With MS-B86bl, we obtain for TaMo2 [Fd-3m, #227] an enthalpy of formation of 0.07 eV/atom.

Calculations on AgTi7 [Fm-3m, #225] with revTPSS (remark: doubtful: it includes the strain energy of another functional's geometry) yield an enthalpy of formation of 0.10 eV/atom.

Calculations on Mg2ZnSnSe4 [Pmm2, #25] with LDA (remark: doubtful: it includes the strain energy of another functional's geometry) yield an enthalpy of formation of -0.78 eV/atom.

With r2SCAN, we obtain for RbKCsP [P63mc, #186] an enthalpy of formation of -0.26 eV/atom.

With HSE06, we obtain for rhombohedral Sb2Se3 [R-3m] (remark: doubtful: it includes the strain energy of another functional's geometry) an enthalpy of formation of -0.23 eV/atom. In experiments on Sb2Se3 (Pnma), the formation enthalpy is -127.9 kJ/mol, or -0.2651 eV/atom (powder, 298.15 K, direct-synthesis block calorimetry).

Calculations on BaZn2O3 [Immm, #71] with r2SCAN yield an enthalpy of formation of -2.06 eV/atom.

Calculations on CeNiMg3Al [Cmcm] with PBEsol yield an enthalpy of formation of -0.08 eV/atom.

Calculations on Ag4Tl4S6TeSe [P1, #1] with PET-MAD-S 1.6 (machine-learned potential) yield an enthalpy of formation of -0.24 eV/atom.

With MACE-MPA-0 (machine-learned potential), we obtain for Lu2ZnSi2 [Immm, #71] an enthalpy of formation of -0.62 eV/atom.

With PBEsol, we obtain for Ta3In2Se6 [R32, #155] an enthalpy of formation of -0.73 eV/atom.

Calculations on IrRhPb4 [P4/mmm] with PET-OMat-S (machine-learned potential) yield an enthalpy of formation of 0.08 eV/atom.

With BEEF-vdW, we obtain for Ba2SiGeTe6 [P-1, #2] (P-1 order with 100% unlike pairs) (remark: doubtful: it includes the strain energy of another functional's geometry) an enthalpy of formation of -0.73 eV/atom.

With BEEF-vdW, we obtain for HfZr2Ru4Ge4 [Immm, #71] (remark: doubtful: it includes the strain energy of another functional's geometry) an enthalpy of formation of -0.53 eV/atom.

Calculations on SrGaBi2 [P4/mmm] with PET-OMAD-S (machine-learned potential) yield an enthalpy of formation of -0.45 eV/atom.

With r2SCAN, we obtain for Mn4Fe8NiPt [C2, #5] (remark: doubtful: it includes the strain energy of another functional's geometry) an enthalpy of formation of 0.27 eV/atom.

With HSE06, we obtain for CrTi3P4 [P2/m, #10] (remark: not the ground state; doubtful: it includes the strain energy of another functional's geometry) an enthalpy of formation of -1.05 eV/atom.

With rVV10, we obtain for C2H8Cl2N4Te2Zn [P-1, #2] an enthalpy of formation of -0.31 eV/atom.

With PBEsol, we obtain for Hg2Cd2S3Se [P4/mmm] an enthalpy of formation of -0.28 eV/atom.

Calculations on SnPbGe6Se6Te2 [Pm, #6] with PBEsol yield an enthalpy of formation of -0.25 eV/atom.

Calculations on Ti4CrC2N3 [I4mm, #107] with MACE-MPA-0 (machine-learned potential) (remark: not the ground state) yield an enthalpy of formation of -1.23 eV/atom.

With r2SCAN+rVV10, we obtain for Ge4Sb2Se7 [R-3m, #166] an enthalpy of formation of -0.21 eV/atom.

Calculations on Ta3MnFe2 [P4/mmm, #123] with optB88-vdW (remark: doubtful: it includes the strain energy of another functional's geometry) yield an enthalpy of formation of -0.20 eV/atom.

Calculations on RuCu8 [I4/mmm, #139] with LDA (remark: doubtful: it includes the strain energy of another functional's geometry) yield an enthalpy of formation of 0.16 eV/atom.

Calculations on RuCu3Al3 [R3m] with PBEsol yield an enthalpy of formation of -0.14 eV/atom.

Calculations on PtPdSi2 [P4/mmm] with TM yield an enthalpy of formation of -0.35 eV/atom.

With PBEsol, we obtain for Cs2AgRhCl6 [Fm-3m, #225] an enthalpy of formation of -1.23 eV/atom.

Calculations on LaY4 [Cmmm, #65] with PBEsol yield an enthalpy of formation of 0.03 eV/atom.

With PET-MAD-S 1.6 (machine-learned potential), we obtain for B4NP2As [P3m1, #156] an enthalpy of formation of -0.16 eV/atom.

With RPA@r2SCAN, we obtain for AlGaB4 [Immm] an enthalpy of formation of 0.17 eV/atom.

With PBEsol, we obtain for LiLuF4 [I41/a] an enthalpy of formation of -3.72 eV/atom.

With HSE06, we obtain for MgCdZn4P4 [C2/m] (remark: doubtful: it includes the strain energy of another functional's geometry) an enthalpy of formation of -0.30 eV/atom.

Calculations on VNi7 [P-6m2, #187] with RPA@PBEsol (remark: doubtful: it includes the strain energy of another functional's geometry) yield an enthalpy of formation of -0.05 eV/atom.